Calculated properties

- Nb3Ti4Ge4 [Immm]: PBEsol volume per atom 16 Å^3/atom
- tetragonal tellurium [P41, No. 76]: rev-vdW-DF2 (remark: doubtful) unit-cell parameter a 4.299 Å
- SrWAs3 [C2/m]: PET-OMAD-S (machine-learned potential) lowest optical-branch frequency at the BZ center (negative for an imaginary mode) 59.64 cm⁻¹
- tetragonal PbGeAs2 [I-42d, No. 122]: PET-OMat-S (machine-learned potential) (remark: doubtful: it relaxed to a cell whose proportions differ from the given one's by over 8%) lowest optical-branch frequency at the BZ center (negative for an imaginary mode) 39.61 cm⁻¹
- tetragonal Pt2CoAl4 [P4/mmm, No. 123]: MACE-MPA-0 (machine-learned potential) ΔHf -0.8 eV atom⁻¹
- monoclinic Ge5SnS5Se [Pm, No. 6]: PBEsol volume per atom 20 Å^3/atom
- rhombohedral NiGaF6 [R-3, No. 148], no spin: OFR2 (remark: doubtful: it includes the strain energy of another functional's geometry) total energy minus that of the run with ferromagnetic starting moments 328.8 meV per Ni atom
- tetragonal Zn3Hg2S4Se [I-4m2, No. 119]: HSE06 volume per atom 23 Å^3/atom
- hexagonal MnCoGe [P63/mmc, No. 194]: PBEsol electronic density of states near the Fermi level (within about 0.2 eV) 0.795 states/eV per atom, spin polarisation near the Fermi level -11.33 %, highest spin magnetic moment among all atomic sites 2.494 μ_B, MAE density (easy axis if positive) -0.314 MJ/m³, orbital magnetic moment of the most magnetic element 0.014 μ_B [observed: ordered moment = 2.4 μB (hexagonal Ni2In-type, for Mn, NMR)]
- cubic Ta3Pd [Pm-3n, No. 223]: PBEsol bulk modulus B0 223 GPa
- Sc2SSeTe [Pm]: N12-SX calculated minimum vertical band gap 1.051 eV
- orthorhombic Fe10AlGa5 [Immm, No. 71]: mBEEF calculated bandgap energy 0.0 eV
- tetragonal UPtGa5 [P4/mmm, No. 123]: WC electronic density of states near the Fermi level (within about 0.2 eV) 0.889 states/eV per atom, spin polarisation near the Fermi level 56.45 %
- triclinic C6H16B2Cl4N2 [P-1, No. 2]: rVV10 (remark: doubtful) orientationally averaged effective hole mass (harmonic average) 3.147 m_e
- tetragonal germanium diselenide [I-42d, No. 122], at 6 GPa: PBEsol orientationally averaged effective hole mass (harmonic average) 0.245 m_e
- monoclinic sodium manganese dioxide [P2/c, No. 13], +1.5% uniaxial strain along [001]: PBEsol net magnetization 0.0 Bohr magnetons per atom
- Zr4Nb4Mo [I4/mmm]: PET-OMat-S (machine-learned potential) ΔHf 0.0 eV atom⁻¹
- Sc4Ag4Te7Se [R3m]: HSE06 calculated minimum vertical band gap 1.191 eV
- rhombohedral Zr4Ir2Co [R-3m, No. 166], at 4 GPa: PBEsol net magnetization 0.1 Bohr magnetons per atom
- monoclinic Ti2Ta2W2C3 [C2/m, No. 12]: r2SCAN-L calculated bandgap energy 0.0 eV
- Ca2TeSe2 [I4/mmm]: PBEsol energy at which optical absorption first reaches 10 per micrometre 1.715 eV, spectral reflectance at 589 nm 34.57 %, index of refraction n for 589 nm light 3.717, extinction coefficient k at 589 nm 0.687, index of refraction n for 193 nm light 1.702, extinction coefficient k at 193 nm 1.867
- orthorhombic CdHg4SeTe4 [Imm2, No. 44]: r2SCAN volume per atom 34 Å^3/atom
- columbite titanium dioxide: Buckingham (force field) volume per atom 10 Å^3/atom [observed: TiO2 (P42/mnm): volume = 10.39 Å³/atom (300 K, diffraction)]
- tetragonal Pb2Hg3Te5 [I-4m2, No. 119]: HSE06 calculated bandgap energy 0.8 eV